CdIn2Se2Te2 (space group C2, no. 5); SevenNet-l3i5 (machine-learned potential); polycrystalline shear modulus in the Voigt-Reuss-Hill approximation: 11.83 GPa; Young's modulus E in the Hill approximation: 30.04 GPa; VRH Poisson's ratio: 0.269; longitudinal wave velocity of the polycrystalline aggregate: 2.669 km/s; transverse wave speed c_T in a polycrystalline solid: 1.500 km/s; Debye temperature (elastic): 153.3 K
Ga2BSb3 (space group P3m1, no. 156); PET-MAD-S 1.6 (machine-learned potential); polycrystalline shear modulus in the Voigt-Reuss-Hill approximation: 38.05 GPa; Young's modulus E in the Hill approximation: 94.38 GPa; C11: 111.1 GPa; C12: 33.44 GPa; C13: 30.28 GPa; C33: 136.1 GPa
AgCuI2 (space group P3m1, no. 156); SevenNet-l3i5+D3(BJ) (machine-learned potential); polycrystalline shear modulus in the Voigt-Reuss-Hill approximation: 6.77 GPa; Young's modulus E in the Hill approximation: 19.10 GPa; C11: 43.50 GPa; C12: 30.82 GPa; C13: 28.22 GPa; C33: 63.61 GPa
HfSiC2 (space group P-4m2); SevenNet-l3i5 (machine-learned potential) (remark: doubtful: it relaxed to a cell whose proportions differ from the given one's by over 8%); polycrystalline shear modulus in the Voigt-Reuss-Hill approximation: 38.94 GPa; Young's modulus E in the Hill approximation: 107.3 GPa; C11: 303.1 GPa; C12: 106.8 GPa; C13: 127.6 GPa; C33: 130.7 GPa
In3As2Sb (space group I-4m2); DFT (LDA); polycrystalline shear modulus in the Voigt-Reuss-Hill approximation: 25.53 GPa; Young's modulus E in the Hill approximation: 66.23 GPa; C11: 93.97 GPa; C12: 26.82 GPa; C13: 43.04 GPa; C33: 76.18 GPa
Cu3Au-type PtNi3; PET-OMat-S (machine-learned potential); polycrystalline shear modulus in the Voigt-Reuss-Hill approximation: 89.00 GPa; Young's modulus E in the Hill approximation: 233.5 GPa; C11: 284.3 GPa; C12: 168.1 GPa; C44: 118.5 GPa
Au10InBi (space group C2, no. 5); PET-OMat-S (machine-learned potential); polycrystalline shear modulus in the Voigt-Reuss-Hill approximation: 15.01 GPa; Young's modulus E in the Hill approximation: 43.07 GPa
Nb3AsP2 (space group C2, no. 5); PET-OMAD-S (machine-learned potential); polycrystalline shear modulus in the Voigt-Reuss-Hill approximation: 86.99 GPa; Young's modulus E in the Hill approximation: 222.9 GPa; VRH Poisson's ratio: 0.281; longitudinal wave velocity of the polycrystalline aggregate: 6.327 km/s; transverse wave speed c_T in a polycrystalline solid: 3.491 km/s; Debye temperature (elastic): 458.6 K
Cd2HgTe3 (space group Imm2, no. 44); SevenNet-0 (machine-learned potential); polycrystalline shear modulus in the Voigt-Reuss-Hill approximation: 10.05 GPa; Young's modulus E in the Hill approximation: 27.45 GPa; VRH Poisson's ratio: 0.366; longitudinal wave velocity of the polycrystalline aggregate: 2.791 km/s; transverse wave speed c_T in a polycrystalline solid: 1.282 km/s; Debye temperature (elastic): 129.6 K
rock-salt SnTe (space group Fm-3m); DFT-PBE; polycrystalline shear modulus in the Voigt-Reuss-Hill approximation: 27.93 GPa; Young's modulus E in the Hill approximation: 68.27 GPa; C11: 116.9 GPa; C12: 2.96 GPa; C44: 16.57 GPa; VRH Poisson's ratio: 0.222 [experiment: shear modulus = 19.7 GPa (ultrasonic pulse echo), Young's modulus = 51.2 GPa (ultrasonic pulse echo), C11 = 112.5 GPa (298 K), C12 = 2.1 GPa (cubic, 293 K), C44 = 9.7 GPa (rock salt, 293 K), Poisson's ratio = 0.267 (isotropic average of measured elastic constants)]
Li2TaNbO6 (space group R-3); MACE-MPA-0+D3(BJ) (machine-learned potential); polycrystalline shear modulus in the Voigt-Reuss-Hill approximation: 96.51 GPa; Young's modulus E in the Hill approximation: 237.5 GPa; C11: 275.2 GPa; C12: 61.59 GPa; C13: 98.94 GPa; C33: 253.2 GPa
ZrSnSe4 (space group P2/m, no. 10); DFT (LDA); polycrystalline shear modulus in the Voigt-Reuss-Hill approximation: 19.74 GPa; Young's modulus E in the Hill approximation: 51.86 GPa
Ga3AsSb2 (space group Imm2, no. 44); DFT-PBEsol; polycrystalline shear modulus in the Voigt-Reuss-Hill approximation: 33.55 GPa; Young's modulus E in the Hill approximation: 83.94 GPa; VRH Poisson's ratio: 0.251; calculated Vickers hardness (empirical relation): 5.066 GPa; longitudinal wave velocity of the polycrystalline aggregate: 4.280 km/s; transverse wave speed c_T in a polycrystalline solid: 2.468 km/s
rocksalt gallium mononitride; DFT-r2SCAN; polycrystalline shear modulus in the Voigt-Reuss-Hill approximation: 161.3 GPa; Young's modulus E in the Hill approximation: 395.3 GPa; C11: 372.4 GPa; C12: 173.0 GPa; C44: 222.8 GPa [experiment: GaN (P63mc): Young's modulus = 294 GPa; GaN (hexagonal, P63mc): shear modulus = 121 GPa (Voigt average of measured single-crystal stiffnesses)]
Cd2ZnTe3 (space group Imm2, no. 44); Stillinger-Weber (force field); polycrystalline shear modulus in the Voigt-Reuss-Hill approximation: 19.94 GPa; Young's modulus E in the Hill approximation: 52.21 GPa; VRH Poisson's ratio: 0.310; longitudinal wave velocity of the polycrystalline aggregate: 3.523 km/s; transverse wave speed c_T in a polycrystalline solid: 1.851 km/s; Debye temperature (elastic): 194.1 K
Sn3N4 (space group P31c); PET-OMat-S (machine-learned potential); polycrystalline shear modulus in the Voigt-Reuss-Hill approximation: 46.02 GPa; Young's modulus E in the Hill approximation: 120.6 GPa; C11: 155.5 GPa; C12: 62.32 GPa; C13: 83.76 GPa; C33: 200.6 GPa [experiment: Sn3N4 (γ, spinel, Fd-3m): shear modulus = 64 GPa (nanoindentation)]
Mg3Cd2O5 (space group Immm); MACE-MPA-0 (machine-learned potential); polycrystalline shear modulus in the Voigt-Reuss-Hill approximation: 68.06 GPa; Young's modulus E in the Hill approximation: 174.9 GPa
HfNb3S8 (space group Cmmm, no. 65); MACE-MPA-0 (machine-learned potential); polycrystalline shear modulus in the Voigt-Reuss-Hill approximation: 40.20 GPa; Young's modulus E in the Hill approximation: 104.9 GPa
Pt5S4 (space group P21/c, no. 14); PET-OMAD-S (machine-learned potential); polycrystalline shear modulus in the Voigt-Reuss-Hill approximation: 59.05 GPa; Young's modulus E in the Hill approximation: 158.2 GPa; VRH Poisson's ratio: 0.340; longitudinal wave velocity of the polycrystalline aggregate: 4.431 km/s; transverse wave speed c_T in a polycrystalline solid: 2.183 km/s; Debye temperature (elastic): 287.0 K
Pt3NiGe2Si2 (space group Pm); SevenNet-l3i5 (machine-learned potential); polycrystalline shear modulus in the Voigt-Reuss-Hill approximation: 30.32 GPa; Young's modulus E in the Hill approximation: 85.40 GPa; VRH Poisson's ratio: 0.408; longitudinal wave velocity of the polycrystalline aggregate: 4.138 km/s; transverse wave speed c_T in a polycrystalline solid: 1.628 km/s; Debye temperature (elastic): 221.1 K
ZnIn2GeO6 (space group P-6m2, no. 187); MACE-MPA-0 (machine-learned potential); polycrystalline shear modulus in the Voigt-Reuss-Hill approximation: 40.00 GPa; Young's modulus E in the Hill approximation: 107.4 GPa; C11: 213.4 GPa; C12: 140.7 GPa; C13: 92.52 GPa; C33: 97.14 GPa
Hf6AlSiC4 (space group P-6m2, no. 187); PET-MAD-S 1.6 (machine-learned potential); polycrystalline shear modulus in the Voigt-Reuss-Hill approximation: 114.9 GPa; Young's modulus E in the Hill approximation: 277.5 GPa; C11: 315.4 GPa; C12: 83.84 GPa; C13: 93.91 GPa; C33: 254.8 GPa
In3Ga2Sb4As (space group R3m, no. 160); MACE-MPA-0 (machine-learned potential); polycrystalline shear modulus in the Voigt-Reuss-Hill approximation: 19.87 GPa; Young's modulus E in the Hill approximation: 51.79 GPa; C11: 76.28 GPa; C12: 30.40 GPa; C13: 24.72 GPa; C33: 83.19 GPa
Hg4Zn4S3Te5 (space group P3m1, no. 156); PET-MAD-S 1.6+D3(BJ) (machine-learned potential); polycrystalline shear modulus in the Voigt-Reuss-Hill approximation: 17.82 GPa; Young's modulus E in the Hill approximation: 47.85 GPa; C11: 70.13 GPa; C12: 37.88 GPa; C13: 35.71 GPa; C33: 102.1 GPa